As measured, CrCs2O4 (Pnma) has a volume of 20.71 Å³/atom (diffraction). MS2 gives CrCs2O4 [Pnma, orthorhombic] a volume of 21.4 Å³/atom.
Experimentally, FeB (Pnma) has a = 5.501, b = 2.948, c = 4.06 Å (powder X-ray diffraction, on the paper's own axes). revPBE+D3 gives beta-FeB a lattice constant a of 5.332 Å, a lattice constant b of 2.918 Å and a lattice constant c of 3.955 Å.
revPBE+D3 predicts that pyrochlore Ti2Yb2O7 has an energy of formation of -3.01 eV/atom.
In experiments on Al2Ca3Si3O12 (Ia-3d), a = 11.89 Å (grossular). r2SCAN+D4 predicts that Al2Ca3Si3O12 [Ia-3d, cubic] has a lattice constant a of 11.816 Å.
In experiments on Cr2ZnO4 (Fd-3m), the highest zone-centre phonon is 688 cm⁻¹ (cubic spinel, single crystal, 300 K, Raman scattering). BEEF-vdW predicts that spinel Cr2ZnO4 (remark: without LO-TO splitting) has a top optical phonon of 639 cm-1.
As measured, NiYGe3 (Cmmm) has a Debye temperature of 236 K (from the heat capacity, on a single crystal). r2SCAN0 predicts that NiYGe3 [Cmmm, orthorhombic] has a Debye temperature of 424 K.
As measured, KCl (Fm-3m) has a refractive index of 1.46 (mid-IR optics). r2SCAN+rVV10 with independent particles and HSE06's gap, at 589 nm gives KCl (r2SCAN+rVV10 optimized structure) a refractive index of 1.56 and a birefringence of 0.000.
In experiments on LaVO4 (P21/c), the highest zone-centre phonon is 882 cm⁻¹ (single crystal, polarized Raman). GGA-PBE predicts that LaVO4 [P21/c] (remark: without LO-TO splitting) has a top optical phonon of 865 cm-1.